Calculated properties

monoclinic ordered In$_{0.5}$Ga$_{0.25}$Al$_{0.25}$N [No. 6], neutral vacancy on the Ga sublattice (V$_\text{Ga}$), 32-atom supercell / GGA-PBE / net spin moment of the cell 3 μB / largest spin moment on one atom 0.460 μB
rhombohedral ordered Zn$_{0.5}$Hg$_{0.5}$S$_{0.5}$Te$_{0.5}$ [No. 160], (11$\bar{2}$0) facet, slab thickness = 4.3 Å / PBE+D3 (remark: doubtful: it includes the strain energy of another functional's geometry) / surface energy 0.41 J/m2
orthorhombic VCoCu [No. 44], (010) facet, slab thickness = 10.5 Å / GGA-PBE / work function 4.10 eV
monoclinic HfZrTaSe$_{6}$ [No. 8] / PBE+D3(BJ) / mean spacing of the layers 6.073 Å
cubic Nb$_{4}$Co$_{4}$Sn$_{3}$Pb [No. 215], Bi-for-Sn substitution (Bi$_\text{Sn}$), 1/6 substitution / GGA-PBE / calculated widest gap near the Fermi level 0.921 eV / calculated gap between filled and empty levels 0.000 eV
Sr3MgNb2O9 [P-3m1] / HSEsol / calculated band gap 4.14 eV
CdSb-type ZnAs, (001) facet, slab thickness = 7.6 Å / PBE+D3 / calculated band gap 0.85 eV; vs experimental value: bulk ZnAs (Pbca): band gap 0.9 eV (diffuse reflectance)
bcc Fe / optB88-vdW / net magnetic moment 2.19 μB/atom; vs experimental value: saturation moment per atom 2.22 μB (from saturation magnetisation)
half-Heusler MgCuSn, (110) facet, slab thickness = 8.7 Å / rev-vdW-DF2 / calculated band gap 0.00 eV
cubic Li$_{3}$Sb, (110) facet, slab thickness = 4.6 Å / HSEsol / calculated band gap 1.14 eV; vs experimental value: bulk Li3Sb (β, Fm-3m): band gap 1.25 eV
rhombohedral PbCdTe$_{2}$ [No. 166], Bi-for-Te substitution (Bi$_\text{Te}$), 1/14 substitution / PET-OMat-S (machine-learned potential) / substitution energy 1.28 eV
monoclinic ordered AlAs$_{0.2}$Sb$_{0.2}$P$_{0.6}$ [No. 6] / GGA-PBE / mean electron effective mass 0.29 m_e